DFT results

## ScCs₂Cl₅ (P4/mmm, #123)
GGA-PBEsol results
remark: doubtful
hole effective mass (harmonic mean over directions): 1.680 mₑ

## Y4Lu2WO12 (P-1)
r²SCAN results
remark: doubtful
hole effective mass (harmonic mean over directions): 2.262 mₑ

## Ir₇Fe (Fm3̄m, #225)
r²SCAN results
remark: not the ground state
cell volume per atom: 14.1 Å³/atom

## IrCdRbCl₆ (P312, #149)
LAK results
calculated energy gap: 2.76 eV

## BTaO₄ (F4̄3m, #216)
r²SCAN results
remark: doubtful
hole effective mass (harmonic mean over directions): 1.893 mₑ

## Mg₄SrBa (F4̄3m, #216)
HSE results
DOS within ~0.2 eV of EF: 0.847 states/eV per atom

## Ta₂AgLiSe₆ (R3, #146)
MACE-MPA-0 (machine-learned potential) results
remark: without LO-TO splitting
top zone-centre optical mode: 257 1/cm

## SnAgLu₂ (Fm3̄m, #225)
PET-OMat-S (machine-learned potential) results
cell volume per atom: 23.8 Å³/atom

## TiRh2 (Cmmm)
GGA-PBEsol results
remark: without LO-TO splitting
top zone-centre optical mode: 282 1/cm

## KPS₂ (P3̄m1, #164)
GGA-PBEsol results
cell volume per atom: 20.7 Å³/atom

## Al₂O₃ (R3m, #160), (0001) biaxial strain, ε = -1.5%
GGA-PBEsol results
lowest optical phonon frequency at Γ (imaginary shown as negative): 226.1 1/cm
κl,avg (300 K): 20.28 W/m-K
basal-plane (⊥ c) lattice thermal conductivity at room temperature: 20.54 W/m-K
lattice thermal conductivity κL along c at room temperature: 19.78 W/m-K
average lattice thermal conductivity of the isotopically pure crystal at room temperature: 20.30 W/m-K
observed: unstrained Al2O3 (R-3c): thermal conductivity 29 W/(m K) (99% alumina), thermal conductivity 35.6 W/(m K) (in the basal plane, 295 K, laser flash); unstrained Al2O3 (sapphire, R-3c): thermal conductivity 35 W/(m K) (single crystal, along c, 311 K, high vacuum apparatus)

## Al₄AgNi₂Ru (P4/mmm, #123)
SevenNet-0 (machine-learned potential) results
remark: without LO-TO splitting
top zone-centre optical mode: 341 1/cm

## Ga₂Co₃B₂ (Cmmm, #65)
HSE results
cell volume per atom: 9.6 Å³/atom

## GaAg₂Ca (R3̄m, #166)
PET-OMAD-S (machine-learned potential) results
bulk modulus B0: 46 GPa

## Ta2VCo2Ru (C2/m)
HSEsol results
lowest optical phonon frequency at Γ (imaginary shown as negative): 84.94 1/cm

## Cs2MoOF5 (I4mm), -1.2% biaxial strain in the (001) plane
PET-OMat-S+D3(BJ) (machine-learned potential) results
strain energy per atom: 0.388 meV/atom
average in-plane stress (tensile positive): -0.241 GPa

## Ni₂PtCoFe₂ (P4mm, #99), (110) biaxial strain, ε = -0.8%
r2SCAN+rVV10 results
cell volume per atom: 11.8 Å³/atom

## PdTa₃ (Cmmm, #65)
r²SCAN results
DOS within ~0.2 eV of EF: 0.942 states/eV per atom
average vF: 4.142 10⁵ m/s
G_VRH: 57.68 GPa
modulus of elasticity (Hill average): 158.5 GPa
Poisson's ratio from the Hill-averaged bulk and shear moduli: 0.374
longitudinal wave velocity of the polycrystalline aggregate: 4.268 km s⁻¹

## WZrSe₂Te₂ (P3m1, #156)
rVV10 results
remark: without LO-TO splitting
top zone-centre optical mode: 252 1/cm

## InScN₂ (P4/nmm, #129)
PET-OMat-S (machine-learned potential) results
lowest optical phonon frequency at Γ (imaginary shown as negative): 109.4 1/cm

## AlTiIrW (F4̄3m, #216)
vdW-DF-C09 results
cell volume per atom: 15.0 Å³/atom

## InScYN₃ (P3m1, #156)
r²SCAN results
calculated direct band gap: 2.409 eV

## TaZrSi (P4/nmm, #129)
optB88-vdW results
DOS within ~0.2 eV of EF: 0.454 states/eV per atom

## SnIn₂ZnO₆ (R3, #146), -2.4% uniaxial strain parallel to [0001]
MACE-MPA-0 (machine-learned potential) results
strain energy per atom: 3.525 meV/atom
σ (uniaxial, tension positive): -3.746 GPa

## BiLa₆O₁₂ (R3̄, #148)
GGA-PBEsol results
DOS within ~0.4 eV of EF: 0.848 states/eV per atom

## PtSn₂NbSe₈ (P2/m, #10)
PBEsol+DMFT results
largest long-lived d-shell local moment in the paramagnetic state: 0.415 μB
largest instantaneous d-shell moment m_inst: 1.714 μB
quasiparticle mass enhancement factor m*/mb: 1.226

## RuB2 (Pmmn), -0.5% biaxial strain in the (010) plane
r²SCAN results
maximum first-shell Ru–neighbour separation r_max: 2.262 Å
lattice strain Δd/d0 of the (010) planes: 0.305 %

## BiIn₂Ni₃ (P6/mmm, #191)
r²SCAN results
lowest optical phonon frequency at Γ (imaginary shown as negative): 36.36 1/cm

## TlRb₃CsBr₅ (P1, #1)
HSE12s results
bulk modulus B0: 12 GPa

## Al3InAsSb3 (Cm)
rSCAN results
calculated energy gap: 1.14 eV

## HgZnS₂ (Pmn2₁, #31), (001) biaxial strain, ε = -0.75%
r²SCAN results
strain energy per atom: 0.837 meV/atom
average in-plane stress (tensile positive): -0.595 GPa

## PbCoRuO₆ (P312, #149), 4 GPa
r²SCAN results
cell volume per atom: 11.0 Å³/atom